DFT results

Task: estimate the r²SCAN+D3 result for Heusler Pd2HfAl.
Answer: volume 16.0 Å3/atom

Experimentally, Ca2MgSi2O7 (P-421m) has a C66 of 54 GPa (295 K, piezoelectric resonance).
Q: What does r2SCAN give for åkermanite (Ca2MgSi2O7)?
A: The elastic stiffness constant C66 is 63.9 GPa.

Task: estimate the rVV10 result for goslarite (ZnSO4·7H2O).
Answer: elastic stiffness constant C33 38.1 GPa, elastic stiffness constant C44 12.4 GPa and elastic stiffness constant C66 19.3 GPa

Measurements on SbSeI (Pnma) find a volume of 31.15 Å³/atom (diffraction).
Task: estimate the PBE0 result for SbSeI (space group Pnma).
Answer: volume 34.6 Å3/atom

In experiments on S (R-3), the volume is 23.56 Å³/atom (183 K, diffraction).
Task: estimate the SCAN result for rhombohedral S (space group R-3).
Answer: volume 24.4 Å3/atom

Q: What does rev-vdW-DF2 give for skutterudite CeFe4P12?
A: The isotropic modulus of rigidity is 136 GPa, the E_iso is 319 GPa, the polycrystalline Poisson's ratio ν is 0.173, the elastic stiffness constant C11 is 359 GPa, the elastic stiffness constant C12 is 64.4 GPa and the elastic stiffness constant C13 is 64.4 GPa.

Task: estimate the optB88-vdW result for CeS (space group Fm-3m).
Answer: isotropic modulus of rigidity 51.5 GPa, E_iso 127 GPa, polycrystalline Poisson's ratio ν 0.230, elastic stiffness constant C11 226 GPa, elastic stiffness constant C12 4.3 GPa and elastic stiffness constant C13 4.3 GPa

In experiments on ZrSi (Pnma), the formation enthalpy is -37 kcal/mol, or -0.802 eV/atom (FeB type, 298 K).
Q: What does r²SCAN+D4 give for alpha-ZrSi?
A: The enthalpy of formation is -1.00 eV per atom.

When CsBi2 (Fd-3m) is measured, a = 9.76 Å (C15 Cu2Mg type).
Task: estimate the vdW-DF2 result for Laves phase CsBi2 (space group Fd-3m).
Answer: a-axis length 10.151 Å

In experiments on Ga2O3 (C2/m), the refractive index is 1.89 (β).
Task: estimate the r²SCAN0 result for β-Ga2O3 (space group C2/m) (remark: of the electrons alone, at long wavelengths).
Answer: refractive index 1.85 and optical anisotropy Δn 0.0353

Q: What does BLYP give for LuNi2B2C (space group I4/mmm)?
A: The enthalpy of formation is -0.48 eV per atom.

Task: estimate the revPBE+D3 result for K2EuSiSe5 (space group P21/c).
Answer: μ_spin(Eu) 6.76 μ_B

Q: What does B3LYP give for Re2C (space group P63/mmc)?
A: The enthalpy of formation is -0.03 eV per atom.

As measured, Ti2GaN (P63/mmc) has a = 3 Å.
Q: What does HSE06 give for Ti2GaN (space group P63/mmc)?
A: The a-axis length is 2.979 Å and the c-axis lattice parameter is 13.284 Å.

Task: estimate the BEEF-vdW result for ilmenite FeTiO3 (space group R-3).
Answer: net spin moment 0.80 μ_B/atom

Task: estimate the rev-vdW-DF2 result for AlB2-type TbB2.
Answer: enthalpy of formation -0.59 eV per atom